Calculations on a sheet of O1-NiO2 in P-3m1 (2 layers) with HSEsol yield a calculated direct gap E_g,dir of 2.820 eV. Calculations on In2GaAs3 (100) in I-4m2 (6.3 Å film) with HSE06 yield a calculated direct gap E_g,dir of 1.450 eV. With r²SCAN+rVV10, we obtain for a two-dimensional structure of GaAsP2Se6 in R3 (4 layers) a calculated direct gap E_g,dir of 1.010 eV. With LDA, we obtain for MgZnO2 (010) in Pmc21 (11.4 Å film) a calculated direct gap E_g,dir of 1.927 eV. When MgZnO2 (alloy, P63mc) is measured, the band gap is 4.5 eV (film). Calculations on hexagonal lanthanum oxide (0001) in P-3m1 (6.2 Å film) with LDA yield a calculated direct gap E_g,dir of 3.847 eV. In experiments on La2O3 (C-form, Ia-3), the optical gap is 5.6 eV (film, onset of strong absorption, UV absorption edge). Calculations on the (110) surface of ZnTe in F-43m (8.5 Å film) with HSE06 yield a calculated direct gap E_g,dir of 2.899 eV. When bulk ZnTe (sphalerite, F-43m) is measured, the band gap is 2.25 eV (at Γ). Calculations on Bi3SbTe6 in Cm with PBE+D3(BJ) (remark: doubtful: the gap is so narrow that the bands may be crossed or inverted) yield a calculated direct gap E_g,dir of 0.139 eV. Calculations on Hg2ZnSeTe2 (100) in Imm2 (6.6 Å film) with HSEsol yield a calculated direct gap E_g,dir of 1.474 eV. Calculations on marcasite-type RuP2 in Pnnm with HSEsol yield a calculated direct gap E_g,dir of 1.775 eV. With HSE06@PBE, we obtain for a two-dimensional structure of WSeTe in P-3m1 (4 layers) a calculated direct gap E_g,dir of 1.968 eV. Calculations on HfSnO4 (001) in P21/c (5.3 Å film) with LDA yield a calculated direct gap E_g,dir of 2.330 eV. Calculations on the (110) surface of zinc-blende GaP in F-43m (5.8 Å film) with PBE yield a calculated direct gap E_g,dir of 0.929 eV. In experiments on bulk GaP (sphalerite, F-43m), the smallest direct gap is 2.9 eV. With HSE03, we obtain for CoSbO4 (110) in Imma (8.4 Å film) a calculated direct gap E_g,dir of 2.720 eV. With PBE+D3, we obtain for Ga4AlP5 (100) in I-4 (13.1 Å film) a calculated direct gap E_g,dir of 1.373 eV. With PBE0@PBE, we obtain for orthorhombic MgGeN2 in Pna21 a calculated direct gap E_g,dir of 4.749 eV. Experiment gives MgGeN2 (Pna21) a band gap of 4.28 eV (film, optical transmittance). With PBE0@PBE, we obtain for the (001) surface of rutile SnO2 in P42/mnm (8.0 Å film) a calculated direct gap E_g,dir of 2.895 eV. In experiments on bulk SnO2 (P42/mnm), the band gap is 3.6 eV (bulk).